Calculated properties

When the lanthanum scandium antimonide La₅ScSb₆ (C2/m) is calculated with TM, the DOS within ~0.4 eV of E_F is 0.198 states/eV per atom. We ran HSE06+D3 on the strontium bismuth oxide SrBi₂O₄ (C2/m) (-3% (100) biaxial strain) and found that its calculated E_g^dir is 4.053 eV, its ΔE vs. the undeformed cell is 10.43 meV/atom and its average in-plane stress (σ_xx + σ_yy)/2 (tensile > 0) is -2.609 GPa. We ran PBEsol on the lithium mercury thallium selenide LiHg₂TlSe₄ (I4̄2m) and found that its heat of formation is -0.39 eV per atom. We ran vdW-DF-C09 on InGaTe3 (Cmc21) and found that its calculated E_g^dir is 0.543 eV. We ran PET-MAD-S 1.6 (machine-learned potential) on Cr₂GaC MAX phase (-2% (0001) biaxial strain) and found that its V/N is 10.6 Å³ per atom. We ran TASK on LaAsS₄ (I4₁/a) and found that its electron effective mass m* is 0.58 m₀. We ran SevenNet-l3i5 (machine-learned potential) on the scandium indium selenide ScIn₂Se₄ (Imma) (remark: without LO-TO splitting) and found that its highest-frequency Γ mode without LO–TO splitting is 204 cm⁻¹. We ran PBEsol on the vanadium silicide V₃Si (I4̄2m) and found that its V/N is 13.0 Å³ per atom. When V3Si (Pm-3n) is measured, the volume is 13.24 Å³/atom (diffraction). We ran r2SCAN+D3(BJ) on C₁₀H₉BrClNO₂ (P2₁) (under 2 GPa) and found that its V/N is 9.5 Å³ per atom. Experiment gives C10H9BrClNO2 (P21) at ambient pressure a volume of 10.69 Å³/atom (110 K, diffraction). When NaLiMgZrSe₄ (P2/m) (uniaxial [100] strain of -1.5%) is calculated with HSE06, the electron effective mass m* is 0.48 m₀. When the lead cadmium telluride Pb₄CdTe₅ (I4/mmm) is calculated with revTPSS, the V/N is 32.9 Å³ per atom. When the sodium gallium telluride NaGaTe₂ (P4̄m2) (+0.5% (001) biaxial strain) is calculated with GLLB-SC, the calculated E_g^dir is 1.216 eV. We ran r2SCAN+rVV10 on C14 Laves phase TiCr₂ and found that its DOS within ~0.4 eV of E_F is 0.670 states/eV per atom. We ran r2SCAN+D3(BJ) on He (Im-3m) (remark: doubtful: two programs disagree under rVV10) and found that its V/N is 42.5 Å³ per atom. We ran HSE06 on the magnesium zinc cadmium selenide Mg₄Zn₃CdSe₈ (C2) (uniaxial [001] strain of +3%) and found that its calculated E_g is 2.74 eV. When Al6Se5S (P3m1) is calculated with PET-OMAD-S+D3(BJ) (machine-learned potential) (remark: without LO-TO splitting), the highest-frequency Γ mode without LO–TO splitting is 467 cm⁻¹.